SrBa2F6 (P-3m1), +2.25% shear strain between [0001] and [11-20] by GGA-PBEsol → computed smallest direct gap 6.750 eV
Ga5InP6 (P3m1) by r²SCAN0 → computed smallest direct gap 2.915 eV
double perovskite Cs2AgInF6 (Fm-3m), +3% uniaxial strain along [001] by GGA-PBEsol → computed smallest direct gap 1.780 eV
GaAl2P3 (P3m1) by LDA → computed smallest direct gap 2.027 eV
SnSiO4 (Cmmm), +0.75% biaxial strain in the (010) plane by PBE0@PBE → computed smallest direct gap 4.555 eV
Ge4SSe2Te (Pm), (001)-plane biaxial strain: +1.5% by LDA → computed smallest direct gap 0.786 eV
aluminium nitride (AlN) (Fm-3m), applied [001]–[110] shear of +3.6% by HSE06@PBE → computed smallest direct gap 6.826 eV [measured: AlN (F-43m): smallest direct gap 5.93 eV (film, spectroscopic ellipsometry)]
zirconium oxide (ZrO2) (P4_2/nmc), (110)-plane biaxial strain: +3% by GGA-PBE → computed smallest direct gap 3.961 eV [measured: ZrO2 (tetragonal, P42/nmc): smallest direct gap 5.87 eV (film, nanostructure, 5 nm layers in Al2O3 nanolaminate, Al2O3 absorption subtracted, optical transmission and reflection)]
rocksalt strontium monotelluride by HSEsol → computed smallest direct gap 3.159 eV [measured: smallest direct gap 3.6 eV (optical spectroscopy)]
K2TaNbO6 (R3m), (0001)-plane biaxial strain: +3% by r²SCAN → computed smallest direct gap 2.935 eV
Ga2S2Te (I4_1md), at 4 GPa by GW (G₀W₀@PBE) → computed smallest direct gap 2.952 eV
In3GaSe4 (P3m1) by HSE06@PBE → computed smallest direct gap 0.951 eV